trigonal MoSeTe (space group P-3m1, No. 164), -3.6% (0001) biaxial strain, out-of-plane dimension fixed
functional: PBE+D3(BJ)
calculated band gap E_g: 0.34 eV

orthorhombic magnesium silicon nitride, +2.4% (010) biaxial strain, out-of-plane dimension fixed
functional: PBE0@PBE
calculated band gap E_g: 5.72 eV
experiment: unstrained MgSiN2 (Pna21): band gap 5.6 eV (X-ray emission and absorption)

tetragonal Cs2AuO4 (space group I4/mmm, No. 139), lattice parameters set to Cs2AuF4 values
functional: DFT (PBEsol)
calculated band gap E_g: 0.00 eV

trigonal ZnCdHgSe3 (space group P3m1, No. 156)
functional: DFT (PBEsol)
calculated band gap E_g: 0.00 eV

monoclinic PdNi3Ge2Si2 (space group Pm, No. 6)
functional: SCAN
calculated band gap E_g: 0.00 eV

monoclinic Zr2BiAs3S12 (space group Pm, No. 6)
functional: HSE06@PBE
calculated band gap E_g: 1.24 eV

orthorhombic Sc2InYN4 (space group Cmmm, No. 65)
functional: DFT (PBEsol)
calculated band gap E_g: 0.71 eV

tetragonal La2ScAlO6 (space group P4/mmm, No. 123)
functional: HSEsol
calculated band gap E_g: 4.22 eV

cubic Ag2AuIn (space group Fm-3m, No. 225), lattice parameters set to Pd2AuIn values
functional: DFT (PBE)
calculated band gap E_g: 0.00 eV

Mg2CuZnS4 (space group P4mm)
functional: r2SCAN meta-GGA
calculated band gap E_g: 0.00 eV

trigonal Al5InSb6 (space group P31m, No. 157)
functional: HSE06@PBE
calculated band gap E_g: 1.48 eV

hexagonal Sc12MnCoTe4 (space group P-62m, No. 189), pressure: 4 GPa
functional: AM05
calculated band gap E_g: 0.00 eV

hexagonal PdNiAs (space group P-62m, No. 189), uniaxial strain ∥ [11-20]: +1.2%
functional: DFT (PBE)
calculated band gap E_g: 0.00 eV

InCu3O2 (space group Pmma), at 16 GPa
functional: DFT (PBE)
calculated band gap E_g: 0.00 eV

cubic perovskite lead metastannate (space group Pm-3m, No. 221)
functional: r2SCAN meta-GGA
calculated band gap E_g: 2.22 eV
experiment: PbSnO3 (Fd-3m): band gap 2.8 eV (powder, UV-vis diffuse reflectance)

orthorhombic ordered HgTe0.5S0.5 (space group Ima2, No. 46)
functional: SCAN
calculated band gap E_g: 0.00 eV

orthorhombic ordered In0.75Ga0.25P0.75As0.25 (space group Pmm2, No. 25), ε_biax = -2.4% in the (001) plane
functional: DFT (PBEsol)
calculated band gap E_g: 0.38 eV

trigonal ordered Mg0.5Zn0.5O (space group P3m1, No. 156), uniaxial strain ∥ [0001]: +1%
functional: HSE06@PBE
calculated band gap E_g: 3.37 eV
experiment: Mg0.5Zn0.5O (alloy): band gap 4.5 eV (film, metastable solid solution)

trigonal ordered In0.5Al0.5P (space group P3m1, No. 156), P3m1 ordering, 33% unlike pairs
functional: WC
calculated band gap E_g: 1.17 eV
experiment: In0.5Al0.5P (alloy, F-43m): smallest direct gap 2.69 eV (film, 5 K)

ordered TiSnS0.5Se3.5, nanosheet, lattice parameters set to Zr2Sn2SSe7 values
functional: DFT (PBEsol)
calculated band gap E_g: 0.00 eV

trigonal calcium nitride hydride (Ca2NH) (space group P-3m1, No. 164), -3% axial strain along [0001] at fixed cross-section
functional: DFT (PBE)
calculated band gap E_g: 1.58 eV

tetragonal zirconium silicon sulfide (ZrSiS) (space group P4/nmm, No. 129), +1.6% axial strain along [100] at fixed cross-section
functional: HSE06 hybrid DFT
calculated band gap E_g: 0.00 eV
experiment: unstrained ZrSiS (tetragonal layered, P4/nmm): band gap 0 eV (metallic, no gap)

ordered InTe0.5Se0.25S0.25, nanosheet, uniaxially strained by +0.75% along a shortest lattice vector
functional: HSE06@PBE
calculated band gap E_g: 1.56 eV

Ge3Si3N8 (space group P-6), -1.5% biaxial strain in the (0001) plane
functional: HSE06@PBE
calculated band gap E_g: 4.70 eV

β-sodium borohydride (space group P4_2/nmc, No. 137), relaxed from P-421c
functional: DFT (PBE)
calculated band gap E_g: 6.24 eV

boron nitride (BN), nanosheet
functional: HSE06@PBE
calculated band gap E_g: 5.64 eV

tetragonal W2CoAl5 (space group P4/mmm, No. 123), uniaxial strain ∥ [100]: +0.5%
functional: DFT (PBEsol)
calculated band gap E_g: 0.00 eV

orthorhombic TaV (space group Cmmm, No. 65)
functional: DFT (PBEsol)
calculated band gap E_g: 0.00 eV

tetragonal lutetium oxyiodide (LuOI) (space group P4/nmm, No. 129)
functional: HSE06@PBE
calculated band gap E_g: 4.19 eV

monoclinic KCrAs2O7 (space group C2, No. 5)
functional: HSE06 hybrid DFT
calculated band gap E_g: 4.34 eV

GeSSe, nanosheet, lattice parameters set to SnSSe values
functional: MS2
calculated band gap E_g: 0.82 eV

rhombohedral Cs2SnBr3I3 (space group R3m, No. 160)
functional: TPSS
calculated band gap E_g: 0.97 eV
experiment: Cs2SnBr3I3 (cubic, Fm-3m): band gap 1.43 eV